First-principles data

optB86b-vdW run on L21 Co2MnGa, -0.8% uniaxial strain along [110] finished: magnetization M = 1.02 μB/atom [experiment: unstrained Co2MnGa (cubic Heusler, Fm-3m): saturation moment per atom = 1 μB]
r²SCAN run on FePd2Cu (P4/mmm) finished: magnetization M = 0.94 μB/atom
rev-vdW-DF2 run on L10 PtMn, +1.6% uniaxial strain along [001] finished: magnetization M = 0.00 μB/atom
optB88-vdW+SOC run on hexagonal CoMoN2 (P6_3/mmc, no. 194) finished: magnetization M = 0.71 μB/atom
HSE06 run on hexagonal NiCN2 (P-6m2, no. 187), at 8 GPa finished: magnetization M = 0.00 μB/atom
PBEsol run on CrFeCoSi (F-43m) finished: magnetization M = 0.75 μB/atom [experiment: CrFeCoSi (alloy, Fm-3m): saturation moment per atom = 0.705 μB (saturation magnetization)]
SCAN+rVV10 run on NbCoGa2 (P4/mmm) finished: magnetization M = 0.18 μB/atom
HLE17 run on trigonal Pb2MnI6 (P-31m, no. 162) finished: magnetization M = 0.56 μB/atom
r²SCAN run on hexagonal TiAs (P-6m2, no. 187), -3% biaxial strain in the (0001) plane, other dimensions held finished: magnetization M = 0.43 μB/atom
TM run on cubic Mn3Si (Pm-3n, no. 223), on the lattice of Mo3Si finished: magnetization M = 2.49 μB/atom
HSE06 run on tetragonal CrCoPt2 (P4/mmm, no. 123) (remark: doubtful: the cell isn't fully relaxed) finished: magnetization M = 1.53 μB/atom
LDA run on orthorhombic FeAl (Imma, no. 74), +1% biaxial strain in the (001) plane finished: magnetization M = 0.87 μB/atom